Computed values

- LaMgSiO4F [C2/c]: r2SCAN meta-GGA modulus of rigidity (G) 52 GPa, Young modulus 138 GPa
- ScTi5N4 [Pmmm]: r2SCAN meta-GGA modulus of rigidity (G) 135 GPa, Young modulus 330 GPa
- F5KSb [P1, no. 1]: r2SCAN+rVV10 modulus of rigidity (G) 8 GPa, Young modulus 21 GPa
- O5Sc2Zn2 [R3m, no. 160]: r2SCAN meta-GGA modulus of rigidity (G) 56 GPa, Young modulus 150 GPa
- magnesium nitride chloride [R-3m, no. 166]: r2SCAN meta-GGA modulus of rigidity (G) 55 GPa, Young modulus 136 GPa
- BeF4Hg2 [P2/c, no. 13]: r2SCAN meta-GGA modulus of rigidity (G) 15 GPa, Young modulus 41 GPa
- C32Ti31Tm [C2/m, no. 12]: r2SCAN meta-GGA modulus of rigidity (G) 182 GPa, Young modulus 443 GPa
- Mg7Se7Te7TlZn6 [R3, no. 146]: r2SCAN meta-GGA modulus of rigidity (G) 17 GPa, Young modulus 45 GPa
- Fe4CoAs4 [I4/m]: r2SCAN meta-GGA modulus of rigidity (G) 33 GPa, Young modulus 88 GPa
- LiO4TaZn [Imma, no. 74]: r2SCAN meta-GGA modulus of rigidity (G) 57 GPa, Young modulus 149 GPa
- molybdenum dinitride [P63/mmc, no. 194]: r2SCAN meta-GGA modulus of rigidity (G) 217 GPa, Young modulus 539 GPa
- RuIrF6 [R-3]: r2SCAN meta-GGA modulus of rigidity (G) 31 GPa, Young modulus 79 GPa
- Cd17Al2Si6O32 [P-1]: r2SCAN meta-GGA modulus of rigidity (G) 37 GPa, Young modulus 101 GPa
- silicon disulfide [I-42d, no. 122]: r2SCAN meta-GGA modulus of rigidity (G) 4 GPa, Young modulus 10 GPa
- orthorhombic lanthanum tantalate: r2SCAN meta-GGA modulus of rigidity (G) 72 GPa, Young modulus 184 GPa
- Ca3CuNi4O15Sr3 [P1, no. 1]: r2SCAN meta-GGA modulus of rigidity (G) 52 GPa, Young modulus 136 GPa
- Al4Cu3O8 [P-1, no. 2]: r2SCAN+U modulus of rigidity (G) 79.1 GPa, Young modulus 206 GPa
- Ti4Ta2C5 [C2/m]: r2SCAN meta-GGA modulus of rigidity (G) 170 GPa, Young modulus 409 GPa
- perovskite GaO3Y: r2SCAN meta-GGA modulus of rigidity (G) 94 GPa, Young modulus 244 GPa
- Al9La2 [Cmcm, no. 63]: r2SCAN meta-GGA modulus of rigidity (G) 26 GPa, Young modulus 70 GPa
- AlBa2Pt2 [Fdd2, no. 43]: r2SCAN meta-GGA modulus of rigidity (G) 19 GPa, Young modulus 52 GPa
- Ga2SSe2 [R3m, no. 160]: r2SCAN+rVV10 modulus of rigidity (G) 21 GPa, Young modulus 53 GPa
- MAX-phase Cr2GaN: r2SCAN meta-GGA modulus of rigidity (G) 111 GPa, Young modulus 268 GPa
- SeSi4Zr3 [I-4m2, no. 119]: r2SCAN meta-GGA modulus of rigidity (G) 90 GPa, Young modulus 217 GPa
- NbO6V2 [P42/mnm, no. 136]: r2SCAN meta-GGA modulus of rigidity (G) 109 GPa, Young modulus 283 GPa
- iron monosilicide [C2/m, no. 12]: r2SCAN meta-GGA modulus of rigidity (G) 108 GPa, Young modulus 267 GPa [lab value: FeSi (P213): shear modulus 116.5 GPa (ultrasonic interferometry with synchrotron X-rays), Young's modulus 310 GPa]
- silver tantalate [R-3c, no. 167]: r2SCAN meta-GGA modulus of rigidity (G) 74 GPa, Young modulus 196 GPa
- Li13Zn11N12 [P1]: r2SCAN meta-GGA modulus of rigidity (G) 86 GPa, Young modulus 208 GPa
- Cd3Cs4Mg3Te8 [I222, no. 23]: r2SCAN+rVV10 modulus of rigidity (G) 11 GPa, Young modulus 28 GPa
- GeHf2Ni2Sn [P-4m2, no. 115]: r2SCAN+rVV10 modulus of rigidity (G) 91 GPa, Young modulus 227 GPa
- CuAg5 [P4/mmm]: r2SCAN meta-GGA modulus of rigidity (G) 31 GPa, Young modulus 84 GPa
- BaHf4Lu2S12 [P-3, no. 147]: r2SCAN+rVV10 modulus of rigidity (G) 25 GPa, Young modulus 61 GPa